Calculated properties

Crystal & Space group & Case & Functional & Remark & Result & experimental value \\
\hline
Sc2O & R-3m & - & DFT-r2SCAN & - & net spin moment 0.0 μB/atom & - \\
PuNi & Fd-3m & - & DFT-r2SCAN & - & net spin moment 0.0 μB/atom & - \\
ScMg5Cu3 & C222 & - & DFT-r2SCAN & - & net spin moment 0.0 μB/atom & - \\
PbCdTe2 & P212121 & - & r2SCAN+rVV10 & - & shear modulus of elasticity 15.5 GPa; Young's modulus 40.2 GPa & - \\
LiBaPdSi2 & P4/nmm & - & r2SCAN+rVV10 & - & ΔEf -0.5 eV atom⁻¹ & - \\
Pt5AlSb & P4/mmm & - & DFT-r2SCAN & - & net spin moment 0.0 μB/atom & - \\
CALGO & I4mm & - & DFT-r2SCAN & - & incompressibility 179 GPa & - \\
TlFeF4 & P-62m & - & r2SCAN+U+rVV10 & - & ΔEf -2.4 eV atom⁻¹ & - \\
ordered K0.5Na0.5ReO4 & I-4 & - & DFT-r2SCAN & - & D_calc 5.03 g/cm3; energy relative to competing phases 11 meV per atom; atomisation energy per atom 5.32 eV atom⁻¹ & - \\
Dy3TiBi5 & P63/mcm & - & r2SCAN+rVV10 & - & incompressibility 68 GPa & - \\
K2H2F3(HF2) & C2 & - & DFT-r2SCAN & - & ΔEf -2.3 eV atom⁻¹ & - \\
NbVP & Pnma & - & DFT-PBE & - & incompressibility 216 GPa & - \\
PdPt4Ga3 & Cmmm & - & DFT-PBE & - & shear modulus of elasticity 53 GPa; Young's modulus 145 GPa & - \\
K2NaScP2 & Ibam & - & DFT-HSE06 & - & theoretical band-gap energy 2.1 eV & - \\
potassium tetraperoxoniobate & I-42m & - & r2SCAN+rVV10 & - & incompressibility 43 GPa & - \\
Cs3SnF5 & Pm & - & DFT-r2SCAN & - & ΔEf -2.8 eV atom⁻¹ & - \\
RbSmO2 & R-3m & - & DFT-r2SCAN & 4f moments left out & net spin moment 0.0 μB/atom & - \\
LiCrTi2O6 & R3 & - & DFT-r2SCAN & - & D_calc 4.21 g/cm3; energy relative to competing phases 12 meV per atom & - \\
LaCrO4 & P21/c & bands: r2scan & constrained RPA (on r2SCAN's bands without spin) & - & U_cRPA (frontier d bands) 3.5 eV; intra-atomic exchange parameter J_cRPA for the frontier d states 0.39 eV; cRPA U/W ratio of the frontier d bands 5.58; ratio of the intersite electron-transfer energy cost to the hopping-induced orbital broadening 5.26 & - \\
KMg2Au3 & P6/mmm & - & DFT-r2SCAN & - & mean atomic volume 23 Å^3/atom & - \\
beryllium silicon nitride & P212121 & - & DFT-r2SCAN & - & mean atomic volume 9 Å^3/atom & BeSiN2 (Pna21): volume 8.36 Å³/atom (diffraction) \\
ScTiBe4 & F-43m & - & DFT-PBE & - & D_calc 2.98 g/cm3; energy relative to competing phases 87 meV per atom; atomisation energy per atom 4.14 eV atom⁻¹; DOS at EF 0.89 per eV per atom & - \\
carbon tetrachloride & I-42m & - & r2SCAN+rVV10 & - & ΔEf -0.3 eV atom⁻¹ & - \\
chromium monohydride & P63/mmc & - & DFT-r2SCAN & - & net spin moment 0.0 μB/atom & - \\